DFT results

At the optB88-vdW level, a neutral Al-on-Ga antisite (Al_{Ga}) in GaAlBAs₃ in P3m1, No. 156 (24-atom simulation cell, with respect to the elemental phases) (remark: doubtful: it includes the strain energy of another functional's geometry) shows a formation energy of -0.46 eV.

According to r²SCAN, Ga at the C position (Ga_{C}) (2-fold site) in rhombohedral B₄C (1 of 12 replaced) (remark: doubtful) has a net spin moment of the cell of 0.481 μB and a largest spin moment on one atom of 0.061 μB.

According to r²SCAN, a two-dimensional (2D) nanosheet of rhombohedral SbI₃ (1-layer slab) (remark: doubtful: it includes the strain energy of another functional's geometry) has a formation energy of -0.55 eV per atom.

According to B3LYP+D4, CdZn₄S₅(11-20) in R3m, No. 160 (thickness t = 7.7 Å) has a calculated band gap of 3.64 eV. Experimentally, CdZn4S5 (alloy, F-43m) has a band gap of 3.25 eV (film, 190 nm, optical absorption).

At the MACE-MPA-0 (machine-learned potential) level, the (0001) surface of Ni2In3 in P-3m1 (5.3 Å film) shows a surface energy of 0.92 J/m².

At the MACE-MPA-0 (machine-learned potential) level, Co(111) in Fm-3m, No. 225 (thickness t = 4.0 Å) shows a surface energy of 2.21 J/m². In experiments on Co (Fm-3m), the mean surface energy is 2.282 J/m² (high temperature, near melting point).

At the HSE06@PBE level, C substituting for N in Sr2NCl in R-3m (under +1% of biaxial strain in the (0001) plane, 1 in 7) (remark: doubtful) shows a calculated widest gap near the Fermi level of 1.368 eV.

According to GGA-PBE, SnGe₂SiO₈ in P2, No. 3 has a mean electron effective mass of 0.20 electron masses.

At the HSE level, F at the O position (F_{O}) (4-fold site) in Sr₂ZrRuO₆ in I4/m, No. 87 (with 16.7% fluorine) shows a net spin moment of the cell of 1 μB and a largest spin moment on one atom of 0.824 μB.

At the DFT-LDA level, a two-dimensional (2D) nanosheet of MoSeTe in R3m, No. 160 (1-layer slab) shows a calculated band gap of 1.29 eV.

At the PBE+D3(BJ) level, a two-dimensional (2D) nanosheet of InSbSe₃ in R3m, No. 160 (2-layer-thick film) shows a mean electron effective mass of 0.17 electron masses.

At the GGA-PBE level, Ge substituting for Al in wurtzite AlAs in P63mc (1 in 24) (remark: doubtful: it includes the strain energy of another functional's geometry) shows a substitution energy of 1.68 eV.

According to GGA-PBE, L12 LaSn₃ has a highest zone-centre vibration of the computed cell of 137.2 cm⁻¹.

According to PET-OMat-S (machine-learned potential), Hf₂ZrS₂Se₂Te₂ in C2, No. 5 (remark: doubtful: it includes the strain energy of another functional's geometry) has a formation energy of -1.25 eV per atom.

At the DFT-LDA level, LaY(11-20) in P-6m2, No. 187 (thickness t = 5.3 Å) shows a mean distance to the nearest neighbour of 3.335 Å, a distance between the film's outermost nuclei of 3.594 Å and a shortest distance between two atoms of 3.301 Å.

At the HSE06@PBE level, alpha-AlF3 in R-3c shows a calculated widest gap near the Fermi level of 10.50 eV and a calculated gap between filled and empty levels of 10.50 eV. In the lab, it shows a band gap of 11.0 eV (approximate value).

At the GGA-PBEsol level, a neutral Ge-on-Zn antisite (Ge_{Zn}) in Zn₄GeSiO₈ in I-4, No. 82 (28-atom simulation cell, with respect to the elemental phases) shows a formation energy of 1.86 eV.

At the PET-OMat-S (machine-learned potential) level, Hf at the Zr position (Hf_{Zr}) in tetragonal ZrO₂ (1 of 8 replaced) shows a substitution energy of -0.27 eV.

At the GGA-PBEsol level, BaSrCuO₃ in Imm2, No. 44 shows a density of states within about 0.2 eV of the Fermi level of 0.119 states/eV per atom.

According to GGA-PBE, InAl₂P₂As in Imm2, No. 44 (remark: doubtful) has a hole mass (harmonic mean over directions) of 0.522 m_e.

At the GGA-PBEsol level, the (11-20) surface of KBiS2 in R-3m (10.2 Å film) shows an electron affinity of 3.20 eV.

At the revPBE+D3(BJ) level, B₅AlSb₆ in P3m1, No. 156 shows a density of states within about 0.4 eV of the Fermi level of 0.102 states/eV per atom.

At the DFT-LDA level, SnSiC₂ in P-4m2, No. 115 shows a calculated band gap of 1.10 eV.

At the PET-MAD-S 1.6 (machine-learned potential) level, a two-dimensional (2D) nanosheet of alpha-SnS (1-layer slab) (remark: doubtful: it includes the strain energy of another functional's geometry) shows a formation energy of -0.42 eV per atom.

According to GGA-PBEsol, a neutral missing In atom (v_{In}) (site 2 of 3) in InGaP₂ in Pm, No. 6 (24-atom simulation cell, with respect to the elemental phases) (remark: doubtful) has a formation energy of 3.66 eV.

According to GGA-PBE, CuZnCdScS₄ in I-4, No. 82 has a formation energy of -0.94 eV per atom.

According to SevenNet-l3i5 (machine-learned potential), the (001) surface of karrooite (MgTi2O5) in Cmcm (10.0 Å film) has a surface energy of 1.04 J/m².

According to PBE+D3(BJ), CuSn₄AuBi₄(100) in C2, No. 5 (thickness t = 13.2 Å) has a work function of 4.10 eV.

At the PET-OMat-S (machine-learned potential) level, IrPd₃ in P-3m1, No. 164 (remark: without LO-TO splitting) shows a highest zone-center phonon frequency of 205 cm⁻¹.

According to GGA-PBEsol, Ti3VMn4B4 in Amm2 has a density of states within about 0.4 eV of the Fermi level of 0.827 states/eV per atom, a spin polarisation near the Fermi level of 0.69 %, a largest spin moment on one atom of 0.196 μB and an energy of mixing from VMnB and TiMnB in the Fmmm structure of 2.358 meV/atom.

At the HSE06@PBE level, LiHS in Pmc2₁, No. 26 shows a calculated widest gap near the Fermi level of 4.628 eV and a calculated gap between filled and empty levels of 4.628 eV.

At the revPBE+D3(BJ) level, LiAg2 in P-3m1 shows a density of states within about 0.4 eV of the Fermi level of 0.296 states/eV per atom.